DFT results

crystal; space group; system; lab value; method; remark; result
chromatite (calcium chromate(VI)); -; (001) in-plane biaxial strain of +1.5%, no out-of-plane cell relaxation; -; revPBE; doubtful; hole effective mass (harmonic mean over directions) 5.715 mₑ
LiHg3Ga3Bi; P4mm; -; -; DFT-PBEsol; -; D(E) averaged from about 0.2 eV below to about 0.2 eV above E_F 0.375 states/eV per atom
Cd2GaP4Ta; Pmm2; -; -; PET-OMat-S (machine-learned potential); without LO-TO splitting; highest phonon wavenumber at q = 0 (without LO–TO splitting) 389 cm^-1
Si4Ti3V; Pmmm; -; -; TPSS; -; theoretical band-gap energy 0.00 eV
Li2NbBiO6; R-3; +2.4% biaxial strain in the (0001) plane; -; DFT-PBEsol; -; "strain energy per atom 7.130 meV atom⁻¹; mean in-plane stress σ_∥ (positive = tensile) 4.391 GPa"
CGeSi2; R3m; -; -; r2SCAN+D3(BJ); -; D(E) averaged from about 0.2 eV below to about 0.2 eV above E_F 0.188 states/eV per atom
BiHg2; P6/mmm; -; -; PET-OMAD-S (machine-learned potential); doubtful: it relaxed to a cell whose proportions differ from the given one's by over 8%; formation energy 0.09 eV atom⁻¹
zirconium titanate; Cmmm; -; ZrTiO4 (Pbcn): formation enthalpy -2024.1 kJ/mol (298 K); SevenNet-l3i5+D3(BJ) (machine-learned potential); -; formation energy -3.16 eV atom⁻¹
Sn3Ge2SiN8; Pm; +2% biaxial strain in the (001) plane, other dimensions held; -; PBE0@PBE; -; theoretical E_g^dir 2.747 eV
CoCrCl6; -; sheet; -; DFT (LDA); -; max. atomic spin moment m_s 2.672 Bohr magnetons
fcc columbium; -; -; Nb (Im-3m): volume 18.07 Å³/atom (diffraction); DFT-PBEsol; -; mean atomic volume 18.1 Å³ per atom
GaAl3N4; P-43m; -; -; DFT-r2SCAN; without LO-TO splitting; highest phonon wavenumber at q = 0 (without LO–TO splitting) 726 cm^-1
S3Se4Sn4Te; -; free-standing 2D crystal, using the Zr4Se4TeS3 cell parameters; -; DFT-PBE; -; E_vac − E_VBM 5.77 eV
CNbOW; Pmma; using the NbWCN cell parameters; -; DFT-r2SCAN; -; "average nearest-neighbor distance 2.098 Å; mean O-site bond distance (CN = 6) 2.262 Å"
In2GaAlP4; P-4m2; +0.5% biaxial strain in the (001) plane; -; GLLB-SC; -; hole effective mass (harmonic mean over directions) 0.258 mₑ
HgPt3; Pm-3m; (111) in-plane biaxial strain of +1.6%, no out-of-plane cell relaxation; -; SCAN; -; "D(E) averaged from about 0.2 eV below to about 0.2 eV above E_F 0.998 states/eV per atom; mean carrier speed at the Fermi energy 3.896 10⁵ m/s; strain energy per atom 10.92 meV atom⁻¹; mean in-plane stress σ_∥ (positive = tensile) 6.790 GPa"